formula  space group  system  functional  remark  result  expt.
monoclinic intermetallic W3Mo  P2/m, no. 10  +1.5% shear, axes [001] and [010]  GGA-PBEsol  doubtful: the differences between the cells may be largely numerical noise or rounding  density of electronic states g(E) within roughly 0.2 eV on either side of the Fermi level 0.473 states/eV per atom; Fermi velocity averaged over the Fermi surface 7.519 10⁵ m/s  -
Ru3Co  P-6m2  +2% biaxial strain in the (0001) plane  LDA  -  density of electronic states g(E) within roughly 0.2 eV on either side of the Fermi level 1.274 states/eV per atom; Fermi velocity averaged over the Fermi surface 3.434 10⁵ m/s  -
tetragonal tin germanide SnGe3  P-4m2, no. 115  uniaxial strain ε = +1% along [110]  LDA  -  density of electronic states g(E) within roughly 0.2 eV on either side of the Fermi level 0.053 states/eV per atom; ΔE vs. the undeformed cell 0.572 meV per atom; axial stress under uniaxial loading (tensile positive) 0.737 GPa  -
orthorhombic niobium molybdenum oxide NbMoO5  Amm2, no. 38  uniaxial strain ε = -1.5% along [001]  r²SCAN  -  density of electronic states g(E) within roughly 0.2 eV on either side of the Fermi level 0.156 states/eV per atom; spin polarization around the Fermi energy 65.89 %; largest atomic spin magnetic moment 0.811 Bohr magnetons  -
Zr2MoRh3  R-3m  +3% biaxial strain in the (0001) plane  GGA-PBEsol  -  density of electronic states g(E) within roughly 0.2 eV on either side of the Fermi level 1.026 states/eV per atom  -
rhombohedral KTiPCl  R3m, no. 160  uniaxial strain ∥ [0001]: -4.5%, transverse dimensions constant  GGA-PBEsol  -  density of electronic states g(E) within roughly 0.2 eV on either side of the Fermi level 0.485 states/eV per atom; Fermi velocity averaged over the Fermi surface 1.054 10⁵ m/s; spin polarization around the Fermi energy 79.74 %; largest atomic spin magnetic moment 0.664 Bohr magnetons; ΔE vs. the undeformed cell 12.95 meV per atom; axial stress under uniaxial loading (tensile positive) -4.061 GPa  -
hexagonal ZnSiN2  P-6m2, no. 187  -  PBEsol+D3(BJ)  -  density of electronic states g(E) within roughly 0.2 eV on either side of the Fermi level 0.373 states/eV per atom  -
Nd2CuO4  I4/mmm  +1.5% biaxial strain in the (001) plane  GGA-PBEsol  -  density of electronic states g(E) within roughly 0.2 eV on either side of the Fermi level 1.686 states/eV per atom; spin polarization around the Fermi energy 95.30 %; largest atomic spin magnetic moment 2.758 Bohr magnetons; ΔE vs. the undeformed cell 7.081 meV per atom; mean biaxial stress (tension positive) 5.832 GPa  Nd2CuO4 (I4/mmm): ordered moment 1.3 μB (for Nd, roughly, at 0.4 K, by neutron scattering, on a single crystal)